Simulation summary

Crystal; Symmetry; Theory; Result; experiment
wurtzite InN; -; r2SCAN+D3; "cell length a 3.537 Å; c lattice constant 5.703 Å"; a = 3.545, c = 5.703 Å (wurtzite, 298 K)
NaB15; Imma; r2SCAN0; "cell length a 5.822 Å; b-axis lattice constant 10.229 Å; c lattice constant 8.397 Å"; a = 5.847, b = 10.298, c = 8.415 Å (diffraction, on the paper's own axes)